First-principles data

We ran DFT-r2SCAN on Ti3P-type Nb3Si in P42/n (remark: without LO-TO splitting) and found that its highest zone-center phonon frequency is 415 cm-1. We ran r2SCAN+rVV10 on Ag3SnCl8 in C222 (remark: without LO-TO splitting) and found that its highest zone-center phonon frequency is 304 cm-1. We ran DFT-r2SCAN on Sr2Bi2O5 in P21/m (remark: without LO-TO splitting) and found that its highest zone-center phonon frequency is 652 cm-1. When Mg2Mn2Ta2O9 in P-3c1 is calculated with r2SCAN+U (remark: without LO-TO splitting), the highest zone-center phonon frequency is 800 cm-1. When BaGeS3 in P21/c is calculated with r2SCAN+rVV10 (remark: without LO-TO splitting), the highest zone-center phonon frequency is 449 cm-1. When ErBi2O4Cl in P4/mmm is calculated with DFT-r2SCAN (remark: without LO-TO splitting), the highest zone-center phonon frequency is 559 cm-1. When In3AsS3 in Cm is calculated with r2SCAN+rVV10 (remark: without LO-TO splitting), the highest zone-center phonon frequency is 344 cm-1. We ran r2SCAN+rVV10 on ordered CdTe0.8S0.2 in R3m (remark: without LO-TO splitting) and found that its highest zone-center phonon frequency is 271 cm-1. We ran DFT-r2SCAN on Lu2TiO5 in Cmcm (remark: has imaginary modes; without LO-TO splitting) and found that its highest zone-center phonon frequency is 758 cm-1. When W3Se2S4 in P-6m2 is calculated with r2SCAN+rVV10 (remark: without LO-TO splitting), the highest zone-center phonon frequency is 434 cm-1. We ran r2SCAN+U on Sc2V3O8 in P-1 (remark: without LO-TO splitting) and found that its highest zone-center phonon frequency is 712 cm-1. When LaYMo2O8 in I-4 is calculated with r2SCAN+U (remark: has imaginary modes; without LO-TO splitting), the highest zone-center phonon frequency is 813 cm-1. We ran r2SCAN+rVV10 on Ag6TeS2 in C2/m (remark: has imaginary modes; without LO-TO splitting) and found that its highest zone-center phonon frequency is 289 cm-1. When Lu2Zr2O7 in C2/m is calculated with DFT-r2SCAN (remark: without LO-TO splitting), the highest zone-center phonon frequency is 855 cm-1. When AgZnGaSe3 in Cm is calculated with r2SCAN+rVV10 (remark: without LO-TO splitting), the highest zone-center phonon frequency is 271 cm-1. We ran DFT-r2SCAN on Hf2ZrPd4Sb4 in I-42m (remark: without LO-TO splitting) and found that its highest zone-center phonon frequency is 214 cm-1. When KH2PO3S in Cm is calculated with DFT-r2SCAN (remark: without LO-TO splitting), the highest zone-center phonon frequency is 2730 cm-1. When SrY2GeN4 in Cmcm is calculated with DFT-r2SCAN (remark: has imaginary modes; without LO-TO splitting), the highest zone-center phonon frequency is 810 cm-1. We ran r2SCAN+U on BaFe3(PO4)3 in Imma (remark: without LO-TO splitting) and found that its highest zone-center phonon frequency is 1098 cm-1. When Cs2MoSe4 in Pnma is calculated with r2SCAN+rVV10 (remark: without LO-TO splitting), the highest zone-center phonon frequency is 366 cm-1. When MgV2O6 in C2/m is calculated with DFT-r2SCAN (remark: without LO-TO splitting), the highest zone-center phonon frequency is 1013 cm-1. As measured, it has a highest zone-centre phonon of 922 cm⁻¹ (monoclinic brannerite-type, powder, 300 K, Raman). We ran DFT-r2SCAN on CuCdVO4 in Cmcm (remark: without LO-TO splitting) and found that its highest zone-center phonon frequency is 832 cm-1. We ran r2SCAN+U on MnAlW2O8 in Pc (remark: without LO-TO splitting) and found that its highest zone-center phonon frequency is 871 cm-1. We ran DFT-r2SCAN on CuMg2InS4 in I-42m (remark: without LO-TO splitting) and found that its highest zone-center phonon frequency is 355 cm-1.